DFT (r2SCAN) run on La2Ni5Ga4 (space group Fmmm) finished: volume = 17 Å^3/atom
DFT (r2SCAN) run on monoclinic sodium plutonium titanium sulfide (Na3PuTi2S6) (space group C2/m) finished: volume = 20 Å^3/atom
DFT (r2SCAN) run on trigonal vanadium dioxide fluoride (space group P3_1) finished: volume = 12 Å^3/atom
DFT (r2SCAN) run on cubic cesium sodium ruthenium fluoride (Cs2NaRuF6) (space group Fm-3m) finished: volume = 17 Å^3/atom
DFT (r2SCAN) run on PdSi64 (space group P-43m) finished: volume = 20 Å^3/atom
DFT (r2SCAN) run on monoclinic magnesium ruthenium germanide (Mg2RuGe2) (space group C2/m) finished: volume = 18 Å^3/atom
r²SCAN+rVV10 run on triclinic C42H30N2O2 (space group P-1) finished: volume = 9 Å^3/atom
DFT (r2SCAN) run on Li2ZnGeF6 (space group R3) finished: volume = 11 Å^3/atom
DFT (r2SCAN) run on tetragonal yttrium cobalt boride (Y4CoB14) (space group P4/mnc) finished: volume = 10 Å^3/atom
r²SCAN+U+rVV10 run on monoclinic titanous chloride (space group C2/m) finished: volume = 24 Å^3/atom; vs experiment: volume 23.39 Å³/atom (diffraction)
DFT (r2SCAN) run on Ca8Au2Ga (space group Cm) finished: volume = 32 Å^3/atom
DFT (r2SCAN) run on orthorhombic Y-Pt-Ga compound Y5PtGa2 (space group Pbam) finished: volume = 26 Å^3/atom
DFT (r2SCAN) run on tetragonal Hf-Pt-Al compound Hf2Pt9Al (space group P4/mmm) finished: volume = 16 Å^3/atom
DFT (r2SCAN) run on orthorhombic La-Ni-Zn compound LaNi4Zn (space group Cmmm) finished: volume = 14 Å^3/atom
DFT (r2SCAN) run on tetragonal V-Au-In compound VAu6In (space group P4/mmm) finished: volume = 18 Å^3/atom
DFT (r2SCAN) run on tetragonal manganese cobalt boride (Mn2CoB2) (space group P4/mbm) finished: volume = 9 Å^3/atom
r²SCAN+rVV10 run on Li6SnI8 (space group Fm-3m) finished: volume = 29 Å^3/atom
DFT (r2SCAN) run on CaSc5Zn6 (space group Immm) finished: volume = 19 Å^3/atom
DFT (r2SCAN) run on tetragonal KNaO4Se (space group I-4) finished: volume = 20 Å^3/atom
r²SCAN+rVV10 run on monoclinic rubidium uranium neptunium selenide (Rb3U2NpSe6) (space group C2/m) finished: volume = 32 Å^3/atom
r²SCAN+rVV10 run on Li4TbHo3Te8 (space group R-3m) finished: volume = 28 Å^3/atom
DFT (r2SCAN) run on cubic Sr-Zn compound SrZn (space group Pm-3m) finished: volume = 29 Å^3/atom
DFT (r2SCAN) run on tetragonal W-Pd-Pt compound WPd3Pt4 (space group I4/mmm) finished: volume = 15 Å^3/atom
DFT (r2SCAN) run on orthorhombic La-Cu-Ga compound LaCu6Ga6 (space group Immm) finished: volume = 15 Å^3/atom